Simulation summary

Task: estimate the PBE result for SiTi [Fm-3m, no. 225] (ε_biax = -1.5% in the (001) plane) (remark: without LO-TO splitting).
Answer: highest-frequency Γ mode without LO–TO splitting 421 1/cm

Q: What does PBE give for a sheet of TlGaSSe (remark: doubtful)?
A: The conduction band minimum below the vacuum level is 5.29 eV.

Q: What does PBEsol give for PbFeO3 [Pm-3m, no. 221]?
A: The density of states within about 0.2 eV of the Fermi energy is 0.334 states/eV per atom, the DOS spin polarization near E_F is -3.87 % and the maximum site-projected spin moment is 2.718 μB.
In the lab, PbFeO3 (charge-ordered orthorhombic perovskite superstructure, Cmcm) shows an ordered moment of 3.8 μB (for Fe, 2 K, neutron powder diffraction).

Task: estimate the rev-vdW-DF2 result for rock-salt PbSe [Fm-3m] (+1% uniaxial strain along [110]).
Answer: computed bandgap 0.28 eV
In the lab, unstrained PbSe (halite, Fm-3m) shows a band gap of 0.27 eV.

Task: estimate the WC+SOC result for KTl2Bi [Fm-3m, no. 225].
Answer: density of states within about 0.2 eV of the Fermi energy 0.101 states/eV per atom

Q: What does PET-OMAD-S (machine-learned potential) give for ordered Sc0.5In0.5N [Cm, no. 8]?
A: The bulk modulus B_0 is 181 GPa.

Q: What does PBEsol give for ordered InAlSb0.5As2.5 [R3m, no. 160]?
A: The density of states within about 0.2 eV of the Fermi energy is 0.272 states/eV per atom.

Q: What does HSE06@PBE give for GeSi2O6 [C2, no. 5] (uniaxially strained by -1.2% along [001])?
A: The computed minimum direct band gap is 6.863 eV.

Q: What does LDA give for GaVO2Se2 [P-6m2, no. 187] (remark: doubtful)?
A: The density of states within about 0.2 eV of the Fermi energy is 0.553 states/eV per atom.

Task: estimate the HSE06@PBE result for Hg3AsSe4I [P63mc].
Answer: computed minimum direct band gap 2.029 eV

Task: estimate the GFN1-xTB (tight binding) result for ordered GaP0.2As0.8 [I-4, no. 82] (ε_biax = -1.5% in the (001) plane).
Answer: mean atomic volume 23.3 Å^3/atom

Task: estimate the PBE+U result for SrCo2Ge2O8 [P1, no. 1].
Answer: maximum site-projected spin moment 3.040 μB

Task: estimate the rigid-ion Morse (force field) result for BaSrZrSnO6 [F-43m] (+1.6% biaxial strain in the (001) plane, other dimensions held).
Answer: energy relative to the unstrained structure 8.632 meV per atom and average of the two in-plane principal stresses (tension taken as positive) 5.831 GPa

Task: estimate the LDA result for HfTaCSi [R3m, no. 160] (in the unit cell of HfWCSi).
Answer: density of states within about 0.2 eV of the Fermi energy 0.705 states/eV per atom and Fermi-surface average of v_F 3.540 10⁵ m/s

Task: estimate the PET-OMat-S (machine-learned potential) result for tetragonal tungsten disilicide (ε_biax = -1% in the (001) plane) (remark: without LO-TO splitting).
Answer: highest-frequency Γ mode without LO–TO splitting 431 1/cm
Measurements on WSi2 (I4/mmm) find a highest zone-centre phonon of 450 cm⁻¹ (film, Raman scattering).

Task: estimate the mBJ result for AgHgBiS3 [Cc].
Answer: direction-averaged hole mass m_h (harmonic mean) 1.039 m₀

Task: estimate the PBEsol result for ZrNbMo2N4 [P2/m, no. 10] (ε_biax = +0.75% in the (001) plane).
Answer: density of states within about 0.2 eV of the Fermi energy 0.330 states/eV per atom, energy relative to the unstrained structure 2.362 meV per atom and average of the two in-plane principal stresses (tension taken as positive) 4.692 GPa

Task: estimate the PBE+D3(BJ) result for ordered W0.5Mo0.5S0.5Se1.5 [P3m1, no. 156] (ε_biax = +3% in the (0001) plane) (remark: doubtful: the gap is so narrow that the bands may be inverted).
Answer: electron effective mass 0.66 m₀

Q: What does PBE+D3 give for wurtzite InSb [P63mc]?
A: The Hill shear modulus is 20.15 GPa, the E_VRH is 52.14 GPa, the C11 is 71.22 GPa, the C12 is 31.13 GPa, the C13 is 22.43 GPa and the C33 is 85.25 GPa.
Experimentally, InSb (zincblende, F-43m) has a shear modulus of 24.2 GPa (isotropic polycrystal average) and a Young's modulus of 61.9 GPa (isotropic polycrystal average).

Task: estimate the LDA result for Cd2MnTe3 [Cm, no. 8] (uniaxial ε_[010] = +3%, ε_⊥ = 0).
Answer: computed bandgap 1.03 eV

Q: What does MS2 give for CsCl-type PdCu (remark: doubtful)?
A: The density of states within about 0.2 eV of the Fermi energy is 0.695 states/eV per atom.

Task: estimate the PBEsol result for HfNiGe2Si2 [C2].
Answer: average Hf-site bond length (14 nearest neighbors) 2.893 Å

Q: What does r2SCAN give for ordered Mg0.5Cd0.5 [Fd-3m, no. 227] (in the unit cell of LiCd) (remark: without LO-TO splitting)?
A: The highest-frequency Γ mode without LO–TO splitting is 275 1/cm.

Q: What does r²SCAN+rVV10 give for hexagonal diplatinum silicide (uniaxial ε_[0001] = +3.6%, ε_⊥ = 0)?
A: The computed bandgap is 0.00 eV.